Calculations on orthorhombic ZnGa(CN2)N (P222_1, No. 17) with r2SCAN+rVV10 yield a calculated electronic band gap of 2.79 eV.

Calculations on hexagonal TcAlC2 (P6_3/mmc, No. 194) with HSE06 yield a calculated electronic band gap of 0.37 eV.

Calculations on Na5Ni5Al8O24 (Amm2) with r2SCAN yield a calculated electronic band gap of 0.00 eV.

With r2SCAN, we obtain for ζ-V2O5 a calculated electronic band gap of 1.76 eV. As measured, V2O5 (Pmmn) has a band gap of 2.24 eV (single crystal).

With r2SCAN, we obtain for orthorhombic CuV6O15 (Fmm2, No. 42) a calculated electronic band gap of 0.00 eV.

With an optimally tuned hybrid with spin-orbit coupling, we obtain for low-cristobalite GaPO4 a calculated electronic band gap of 8.81 eV. Experimentally, GaPO4 (P3121) has a band gap of 7.1 eV.

Calculations on In3As4F9 (R-3m) with HSE06 yield a calculated electronic band gap of 0.74 eV.

With r2SCAN+U+rVV10, we obtain for monoclinic BiV3O6 (Cc, No. 9) a calculated electronic band gap of 0.64 eV.

Calculations on monoclinic AgBi2GaO5 (P2_1, No. 4) with r2SCAN+rVV10 yield a calculated electronic band gap of 2.09 eV.

Calculations on orthorhombic Al10Ge2O19 (Cmc2_1, No. 36) with HSE06 yield a calculated electronic band gap of 4.16 eV.

Calculations on CuFeO2 (P3221) with HSE06 yield a calculated electronic band gap of 2.05 eV. In experiments on CuFeO2 (R-3m), the optical gap is 1.47 eV (at an unstated temperature).

With HSE06, we obtain for triclinic Mg6CoFe16CrO31N (P1, No. 1) a calculated electronic band gap of 2.14 eV.

With rev-vdW-DF2, we obtain for triclinic CuNb2Br2F12 (P-1, No. 2) a calculated electronic band gap of 0.48 eV.

Calculations on trigonal GeIr2O6 (P-31m, No. 162) with r2SCAN yield a calculated electronic band gap of 0.00 eV.

With HSE06, we obtain for Sr2FeRuO6 (Fm-3m) a calculated electronic band gap of 2.31 eV.

With r2SCAN, we obtain for orthorhombic Sr2Sc2O5 (Pmma, No. 51) (without spin polarization) a calculated electronic band gap of 2.49 eV.

With r2SCAN+U, we obtain for trigonal CuCo3O5 (P3m1, No. 156) a calculated electronic band gap of 0.00 eV.

With r2SCAN, we obtain for Cu2Be2GeO5 (P2/c) a calculated electronic band gap of 0.00 eV.

Calculations on In2TeS5 (P-1) with r2SCAN+rVV10 yield a calculated electronic band gap of 1.57 eV.

With HSE06, we obtain for trigonal CaMgCu2As2 (P-3m1, No. 164) a calculated electronic band gap of 0.32 eV.

With PBEsol, we obtain for tetragonal Ta2OsIr (P4/mmm, No. 123) a calculated electronic band gap of 0.00 eV.

With HSE06, we obtain for monoclinic Li3C2Br (Cm, No. 8) a calculated electronic band gap of 4.75 eV.

Calculations on triclinic Be4Ni3Al5O16 (P1, No. 1) with r2SCAN+U yield a calculated electronic band gap of 0.59 eV.

Calculations on MgHBO2 (C2) with HSE06 yield a calculated electronic band gap of 6.12 eV.

With r2SCAN+rVV10, we obtain for Sr2MoO5 (P21/c) a calculated electronic band gap of 3.04 eV.

Calculations on tetragonal Ba3Fe2Sc2Nb2As2N6S (I4/mmm, No. 139) with r2SCAN yield a calculated electronic band gap of 0.00 eV.

Calculations on orthorhombic Mn2Au2Te (Cmcm, No. 63) with r2SCAN+rVV10 yield a calculated electronic band gap of 0.00 eV.

With r2SCAN+U, we obtain for Co2Mn2VO6(PO4) (C2) a calculated electronic band gap of 1.19 eV.

Calculations on Mn4Fe5 (I4/mmm) with r2SCAN yield a calculated electronic band gap of 0.00 eV.

Calculations on NaHg6InSi4O4F24 (C2) with HSEsol yield a calculated electronic band gap of 3.12 eV.

Calculations on Cu2Ta3NbO11 (C2/c) with HSE06 yield a calculated electronic band gap of 2.22 eV.

With r2SCAN, we obtain for Nb3Mo9Mn8C4 (R32) a calculated electronic band gap of 0.00 eV.